Compound & Space group & Case & Method & Remark & Result & lab value \\
\hline
AuAgCl6 & R-3 & - & GGA-PBEsol & - & calculated energy gap 0.34 eV & - \\
YGe2 & P21/m & - & r²SCAN & - & unit cell dimension a 3.973 Å; unit-cell edge length b 3.877 Å; cell length c 8.613 Å; ρ 6.025 g/cc; average nearest-neighbor distance 2.743 Å; mean bond length at the Ge site for 2-fold coordination 2.637 Å & - \\
GaAl$_{4}$BAs$_{6}$ & No. 8 & lattice parameters set to GaAl$_{4}$BP$_{6}$ values & HSE & - & calculated energy gap 1.41 eV & - \\
MgBe$_{2}$ZnSe$_{2}$S$_{2}$ & No. 3 & - & r²SCAN & - & hole effective mass (harmonic mean over directions) 0.508 m0; maximum zone-centre vibrational frequency of the computational cell 533.3 cm⁻¹; ΔH$_{mix}$ relative to MgBe$_{2}$ZnSe$_{4}$ (P$\bar{4}$2m) and MgBe$_{2}$ZnS$_{4}$ (P$\bar{4}$2m) 10.52 meV/atom & - \\
Ba$_{4}$Pt$_{2}$ZnCuSb$_{4}$ & No. 44 & - & optB88-vdW & - & calculated energy gap 0.00 eV & - \\
nickel lead oxide (NiPbO$_{3}$) & No. 161 & - & r²SCAN & doubtful: the cells may be in different spin or electronic states, so their differences needn't come from the stated change & ρ 9.505 g/cc; average nearest-neighbor distance 2.011 Å; unit cell dimension a 5.397 Å; cell length c 13.04 Å; ⟨d⟩ from the Pb site to its 6 NNs 2.403 Å & a = 5.363, c = 14.09 Å \\
strontium magnesium oxide (SrMg$_{2}$O$_{3}$) & No. 71 & - & GGA-PBEsol & - & lowest zone-center optical phonon frequency (negative if imaginary) 104.4 cm⁻¹; mean high-frequency relative permittivity 3.586; n$_{avg}$ (long-wavelength limit, mean over directions) 1.894 & - \\
vanadium rhodium antimonide (VRhSb) & No. 216 & P = 2.5 GPa & r²SCAN & - & unit cell dimension a 6.014 Å; ρ 8.415 g/cc; average nearest-neighbor distance 2.604 Å; smallest first-neighbour distance of vanadium 2.604 Å; longest V–X distance (X = first-shell neighbor) 2.604 Å; relative volume variation -1.550 % & - \\
I$_{8}$BrCl$_{3}$ & No. 1 & -1.5% isotropic strain within the (100) plane & DD-r²SCANH & - & calculated energy gap 2.62 eV & - \\
YScCu6 & P4/mmm & - & HSE & - & C33 98.68 GPa; C44 10.77 GPa; Hill-averaged Poisson ratio 0.464; polycrystalline longitudinal sound velocity 3.771 km/s; transverse acoustic velocity v$_{T}$ in polycrystalline form 0.978 km/s; θ$_{D}$ from elastic constants 133.1 K & - \\
MoSi5Ge6 & P3m1 & - & PBEsol+SOC & - & DOS within ~0.4 eV of E$_{F}$ 0.359 states/eV per atom & - \\
ZnLaPt intermetallic & No. 129 & - & BLYP & - & DOS within ~0.2 eV of E$_{F}$ 0.647 states/eV per atom & - \\